r2SCAN meta-GGA predicts that Al3InO4 (space group Amm2) has a volume of 14.0 Å³/atom.
PET-OMAD-S (machine-learned potential) predicts that chalcopyrite MgSiSb2 has a volume of 29.8 Å³/atom.
DFT (PBEsol) gives Cd4SSeTe2 (space group R3m) (+1% biaxial strain in the (0001) plane) a volume of 30.5 Å³/atom.
HSE06 hybrid DFT gives ZrVP (space group P-62m) (remark: doubtful) a volume of 15.4 Å³/atom. Experiment gives ZrVP (Pnma) a volume of 15.39 Å³/atom (diffraction).
r2SCAN meta-GGA gives Li3NbS4 (space group P-43m) a volume of 27.9 Å³/atom.
MACE-MPA-0+D3(BJ) (machine-learned potential) gives In4AsPSb2 (space group I-4) (+2% uniaxial strain along [001]) a volume of 30.7 Å³/atom.
r2SCAN meta-GGA gives Ag4SrSb2 (space group R-3m) a volume of 23.6 Å³/atom. Experiment gives it a volume of 23.19 Å³/atom (295 K, diffraction).
HSE06 hybrid DFT predicts that Mg4NiGa (space group I422) has a volume of 18.4 Å³/atom.
SevenNet-l3i5 (machine-learned potential) predicts that MgZn3Ge2O8 (space group R-3m) has a volume of 10.7 Å³/atom.
optB88-vdW gives rhombohedral barium bismuth oxide (-1.6% uniaxial strain along [0001]) a volume of 17.3 Å³/atom. Experiment gives unstrained BaBiO3 (R-3) a volume of 16.52 Å³/atom (diffraction).
DFT (PBEsol) predicts that LiGeAs (space group R3m) has a volume of 19.8 Å³/atom.
DFT (PBEsol) predicts that Al3PSb2 (space group I-4m2) (-0.5% biaxial strain in the (110) plane) has a volume of 25.9 Å³/atom.
DFT (PBEsol) predicts that In3GaAlP5 (space group R3m) has a volume of 23.3 Å³/atom.
GAM predicts that Mg3HgS4 (space group P-43m) (at 2 GPa) has a volume of 23.2 Å³/atom.
DFT (PBEsol) predicts that CsSbTe2 (space group R3m) has a volume of 38.1 Å³/atom.
rVV10 predicts that Zr3S5Se (space group Cm) has a volume of 23.6 Å³/atom.
HSE06 hybrid DFT gives TiNbC (space group R-3m) a volume of 13.5 Å³/atom.
PET-MAD-S 1.6 (machine-learned potential) gives wurtzite cadmium(II) selenide a volume of 28.8 Å³/atom. Experiment gives it a volume of 28.05 Å³/atom (diffraction).
HSE06 hybrid DFT predicts that LaTiBiO6 (space group P312) has a volume of 14.2 Å³/atom.
HSE06 hybrid DFT gives SrAlGaGe2 (space group I-4m2) a volume of 22.4 Å³/atom.
PET-OMat-S (machine-learned potential) gives ZnHfBi (space group P4/nmm) a volume of 22.7 Å³/atom.
HSE06 hybrid DFT gives hR24-tungsten triboride (space group R-3m) a volume of 9.1 Å³/atom.
DFT-LDA predicts that Sn2GeSi5 (space group P3m1) has a volume of 23.5 Å³/atom.
r2SCAN meta-GGA gives Cd6S5Se (space group C2/m) a volume of 20.7 Å³/atom.
MACE-MPA-0 (machine-learned potential) gives Hf2Rh6C (space group Fm-3m) a volume of 14.4 Å³/atom.
DFT (PBEsol) gives Ca2Au2AsSb (space group P3m1) a volume of 22.8 Å³/atom.
r2SCAN meta-GGA gives K2ScCl5 (space group P4/mmm) a volume of 31.2 Å³/atom.
vdW-DF gives MgSc2Se (space group R-3m) a volume of 24.1 Å³/atom.
DFT (PBEsol) predicts that FeAu3 (space group I4/mmm) has a volume of 15.9 Å³/atom.
HSE06 hybrid DFT predicts that Sn2Pb3Si3 (space group R3m) has a volume of 29.2 Å³/atom.
DFT (PBEsol) predicts that Sr4SbBiO (space group I4mm) has a volume of 30.4 Å³/atom.
HSE06 hybrid DFT gives Zn2HfO4 (space group C2/m) (+0.5% biaxial strain in the (010) plane) a volume of 13.0 Å³/atom.